Computed values

| Formula | Symmetry | System | Method | Volume [Å³/atom] | experiment |
|---|---|---|---|---|---|
| AgAlSe2 | P42/m | - | r2SCAN | 30.0 | AgAlSe2 (I-42d): volume = 23.83 Å³/atom (diffraction) |
| Pb2HgSSe2 | P3m1 | - | N12 | 34.3 | - |
| NiPdIn4 | P4/mmm | - | PBEsol | 20.3 | - |
| CaMgAsN3 | P21 | - | PBEsol | 13.4 | - |
| BaCaN4 | C2 | (001) plane strained biaxially by -1% | PET-OMat-S (machine-learned potential) | 16.0 | - |
| MgZr2Ta | Cmmm | - | PET-MAD-S 1.6 (machine-learned potential) | 21.6 | - |
| PtZnGe4N4 | P42/mcm | - | r2SCAN | 31.2 | - |
| Ba2AsI | R3m | - | PBEsol | 40.2 | - |
| Co2Pt8ZnCd | I4/mmm | - | r2SCAN | 14.7 | - |
| Sc2PbTiO6 | R3 | (0001) plane strained biaxially by +3.6% | PBEsol | 12.8 | - |
| GaAl4P2As3 | I-4m2 | - | LDA | 21.3 | - |
| Ta4ZrNbW2Co4 | Amm2 | (001) plane strained biaxially by +1.5% | PBEsol | 15.2 | - |
| NaBaAgSnS4 | I-4 | at p = 1 GPa | r2SCAN | 25.2 | - |
| Y2Pd2PBiO2 | P4mm | - | PBEsol | 18.1 | - |
| delta′-niobium nitride | P63/mmc | (11-20) plane strained biaxially by +0.5% | PBEsol | 10.5 | unstrained NbN (P63/mmc): volume = 10.55 Å³/atom (diffraction) |
| GaAl3As3Bi | Pmm2 | - | PBEsol | 24.8 | - |
| La2PtSi3 | Pmm2 | - | PET-OMat-S (machine-learned potential) | 22.0 | - |
| V3Co | Pm-3n | - | HSE06 | 12.1 | - |
| LaTiAs | P4/nmm | - | optB88-vdW | 23.0 | - |
| TaV2Ru3Co3Pt3 | P-1 | - | PET-OMat-S (machine-learned potential) | 13.5 | - |
| Sn3Ge2SiN8 | R3m | at p = 1.5 GPa | PBEsol | 11.2 | - |
| LaYCN2O2 | P3m1 | - | r²SCAN+rVV10 | 15.2 | - |
| lithium hexafluoroniobate | Fm-3m | - | r2SCAN | 14.8 | - |
| 3R-cuprous ferrite | - | - | HISS | 11.3 | volume = 11.41 Å³/atom (diffraction) |
| Ge2Sn3S4Se6 | P3m1 | - | r²SCAN+D3(BJ) | 23.6 | - |
| InBiSe2Te | Cm | - | HSE06+D3(BJ) | 27.4 | - |
| BaAg2VS4 | I222 | - | BLYP | 26.4 | - |
| Pb2Si3C4Ge | I-4m2 | - | HSE06 | 15.0 | - |
| Rb2PtSe2 | Immm | - | SOGGA | 28.3 | - |
| Ca2SrBr6 | P-62m | - | Hartree-Fock | 32.3 | - |
| Mg2CdTeO6 | R3 | - | r2SCAN | 11.5 | - |
| Zn3Al | P-6m2 | - | HISS | 15.5 | - |